Volume: theory against experiment

cuprorivaite (CaCuSi4O10)
- calculated, r²SCAN+U: 12.65 Å³/atom
- calculated, r2SCAN: 12.64 Å³/atom
- measured: 12.59 Å³/atom (298 K, diffraction)
- measured: 12.60 Å³/atom (diffraction)
- measured: 12.68 Å³/atom (diffraction)

NaBC4O8 (Cmcm)
- calculated, r2SCAN: 11.58 Å³/atom
- measured: 11.74 Å³/atom (295 K, diffraction)

C10H15N3O8 (P1)
- calculated, rVV10: 8.533 Å³/atom
- calculated, SevenNet-l3i5+D3(BJ) (machine-learned potential): 8.541 Å³/atom
- calculated, PET-OMat-S+D3(BJ) (machine-learned potential): 8.661 Å³/atom
- calculated, r²SCAN+rVV10: 8.27 Å³/atom
- calculated, SevenNet-0+D3(BJ) (machine-learned potential): 8.666 Å³/atom
- calculated, HSE06+D3: 8.508 Å³/atom
- calculated, vdW-DF2: 8.919 Å³/atom
- calculated, r²SCAN+D3(BJ): 8.377 Å³/atom
- measured: 8.78 Å³/atom (291 K, diffraction)

B2 YZn
- calculated, optB88-vdW: 22.74 Å³/atom
- calculated, PBEsol: 21.81 Å³/atom
- calculated, SevenNet-0 (machine-learned potential): 22.97 Å³/atom
- calculated, LDA: 20.91 Å³/atom
- calculated, PET-MAD-S 1.6 (machine-learned potential): 22.72 Å³/atom
- calculated, rev-vdW-DF2: 22.33 Å³/atom
- calculated, PBE: 22.9 Å³/atom
- calculated, SevenNet-l3i5 (machine-learned potential): 23 Å³/atom
- measured: 22.56 Å³/atom (diffraction)
- measured: 22.90 Å³/atom (diffraction)

BaPb2(CO3)2F2 (R-3m)
- calculated, rVV10: 14.14 Å³/atom
- calculated, r²SCAN+rVV10: 13.64 Å³/atom
- calculated, rev-vdW-DF2: 13.94 Å³/atom
- measured: 14.03 Å³/atom (293 K, diffraction)

TlCu(SeO4)(OH) (P21/m)
- calculated, r²SCAN+U: 13.71 Å³/atom
- calculated, r2SCAN: 13.73 Å³/atom
- calculated, r²SCAN+rVV10: 13.24 Å³/atom
- measured: 13.69 Å³/atom (diffraction)

C18H18O2 (P-1)
- calculated, r²SCAN+rVV10: 8.6 Å³/atom
- measured: 9.13 Å³/atom (173 K, diffraction)

NaBN2H6 (P21/c)
- calculated, r2SCAN: 8.91 Å³/atom
- measured: 9.18 Å³/atom (298 K, diffraction)

hexagonal BaVSe3
- calculated, PBE: 25.46 Å³/atom
- calculated, r2SCAN: 25.44 Å³/atom
- calculated, PET-OMat-S (machine-learned potential): 25.65 Å³/atom
- calculated, MACE-MPA-0 (machine-learned potential): 24.93 Å³/atom
- measured: 24.87 Å³/atom (diffraction)

Pt3Ag (Pm-3m)
- calculated, LDA: 15.04 Å³/atom
- calculated, MACE-MPA-0 (machine-learned potential): 15.89 Å³/atom
- calculated, BLYP: 17.07 Å³/atom
- calculated, r2SCAN: 15.67 Å³/atom
- measured: 14.83 Å³/atom (diffraction)

Lu5Au2Te2 (Cmce)
- calculated, r²SCAN+rVV10: 25.04 Å³/atom
- measured: 25.13 Å³/atom (293 K, diffraction)

NaSb (P21/c)
- calculated, SCAN: 29.28 Å³/atom
- calculated, HSE06: 29.81 Å³/atom
- calculated, PBE: 30.37 Å³/atom
- calculated, r2SCAN: 29.83 Å³/atom
- calculated, PET-OMAD-S (machine-learned potential): 29.2 Å³/atom
- calculated, PBE+D3: 28.11 Å³/atom
- calculated, B3LYP: 31.31 Å³/atom
- calculated, PBEsol: 29.12 Å³/atom
- measured: 29.80 Å³/atom (diffraction)

NdNbO4 (C2/c)
- calculated, HSE06: 13.33 Å³/atom
- calculated, r2SCAN: 13.41 Å³/atom
- measured: 13.22 Å³/atom (diffraction)
- measured: 13.14 Å³/atom (diffraction)

Os (P63/mmc)
- calculated, r2SCAN: 14.01 Å³/atom
- calculated, r²SCAN+D4: 13.95 Å³/atom
- calculated, PBEsol: 13.9 Å³/atom
- calculated, LDA: 13.69 Å³/atom
- calculated, HSEsol: 13.6 Å³/atom
- calculated, HSE06: 13.8 Å³/atom
- calculated, PBE0: 13.81 Å³/atom
- calculated, rVV10: 14.71 Å³/atom
- measured: 13.98 Å³/atom (diffraction)
- measured: 13.99 Å³/atom (diffraction)

C5H6O2 (P212121)
- calculated, r²SCAN+rVV10: 8.34 Å³/atom
- measured: 9.19 Å³/atom (163 K, diffraction)

LiAlSi2O6 (C2/c)
- calculated, HSE06: 9.76 Å³/atom
- calculated, MS2: 9.7 Å³/atom
- calculated, optB86b-vdW: 9.88 Å³/atom
- calculated, optB88-vdW: 9.92 Å³/atom
- calculated, r2SCAN: 9.74 Å³/atom
- calculated, PBE0: 9.75 Å³/atom
- calculated, LDA: 9.5 Å³/atom
- calculated, HSEsol: 9.57 Å³/atom
- measured: 9.74 Å³/atom (diffraction)
- measured: 9.73 Å³/atom (297 K, diffraction)
- measured: 9.71 Å³/atom (293 K, diffraction)